orthorhombic AgBiSBr2 (#63) / HSE06 / calculated electronic band gap: 1.34 eV
MgGaI3 (R-3) / an optimally tuned hybrid with spin-orbit coupling / calculated electronic band gap: 3.78 eV
Tl2CdThSe4 (P2/m) / HSE06 / calculated electronic band gap: 1.58 eV
trigonal CaTa2O6 (calcium metatantalate) (#147) / DD-r2SCANH with spin-orbit coupling / calculated electronic band gap: 7.01 eV; vs expt.: CaTa2O6 (phase not stated): band gap 4.0 eV
trigonal Sn2SeCl2 (#164) / HSE06 / calculated electronic band gap: 1.50 eV
orthorhombic rubidium lead antimonide RbPbSb (#44) / HSE06 / calculated electronic band gap: 0.67 eV
monoclinic As2P2S4 (#14) / HSE06 / calculated electronic band gap: 2.90 eV
cubic potassium osmium oxide KOsO3 (#221) / r2SCAN / calculated electronic band gap: 0.46 eV
RbDy2CuSe4 (Cmcm) / HSE06 (remark: 4f levels left out) / calculated electronic band gap: 1.73 eV
orthorhombic Rb2TiO3 (rubidium metatitanate) (#63) / DD-r2SCANH with spin-orbit coupling / calculated electronic band gap: 7.05 eV
CsSi4(SeH)3Se7 (P1) / DD-r2SCANH with spin-orbit coupling / calculated electronic band gap: 4.33 eV
rhombohedral Na2Mg(CO3)2 (#148) / HSE06 / calculated electronic band gap: 6.58 eV
rhombohedral RhTe6Cl3 (#167) / r2SCAN+D4 / calculated electronic band gap: 1.34 eV
orthorhombic Hf(CN2)2 (hafnium carbodiimide) (#60) / DD-r2SCANH with spin-orbit coupling / calculated electronic band gap: 4.81 eV
rhombohedral Nb-V compound Nb6V7 (#166) / PBE / calculated electronic band gap: 0.00 eV
trigonal Cs3Ge2Br9 (#156) / HSE06 / calculated electronic band gap: 1.18 eV
orthorhombic BaZrO2F2 (#36) / GW (G₀W₀@r2SCAN) / calculated electronic band gap: 6.60 eV
RbTl4Br5 (P4/mmm) / HSE06 / calculated electronic band gap: 2.89 eV
hexagonal MoO3 (molybdic oxide) (#173) / r2SCAN / calculated electronic band gap: 2.46 eV; vs expt.: MoO3 (orthorhombic alpha-MoO3, Pnma): band gap 3.2 eV
orthorhombic copper magnesium vanadium oxide CuMgVO4 (#63) / HSE06 / calculated electronic band gap: 2.63 eV
GaRhO3 (R-3) / HSE06 / calculated electronic band gap: 3.35 eV
monoclinic Li10PbSi2O10 (#12) / DD-r2SCANH with spin-orbit coupling / calculated electronic band gap: 5.35 eV
monoclinic InSeCl (indium selenide chloride) (#8) / HSE06+D3 / calculated electronic band gap: 2.69 eV
tetragonal SrGe2P2 (#105), start: r²SCAN / GW (G₀W₀@r2SCAN) / calculated electronic band gap: 1.27 eV
tetragonal copper gallium iodide CuGaI4 (#82) / DD-RSH-CAM with spin-orbit coupling / calculated electronic band gap: 3.43 eV
B2 LiMg (#221) / r2SCAN / calculated electronic band gap: 0.00 eV
tetragonal Cu3GaTe2I2 (#115) / HSE06 / calculated electronic band gap: 1.30 eV
rhombohedral ZrCl (zirconium monochloride) (#166) / r2SCAN+rVV10 / calculated electronic band gap: 0.00 eV
tetragonal sodium titanium nitride NaTi2N3 (#139) / HSE06 / calculated electronic band gap: 1.83 eV
monoclinic AgIn2Te3I (#8) / r2SCAN / calculated electronic band gap: 0.86 eV
trigonal ordered W0.4Mo0.6Se0.4S1.6 (#156) / DD-r2SCANH with spin-orbit coupling / calculated electronic band gap: 0.89 eV
monoclinic TiOF2 (titanium oxydifluoride) (#9) / HSE06 / calculated electronic band gap: 4.81 eV; vs expt.: TiOF2 (cubic, Pm-3m): band gap 2.97 eV (powder, UV-Vis diffuse reflectance)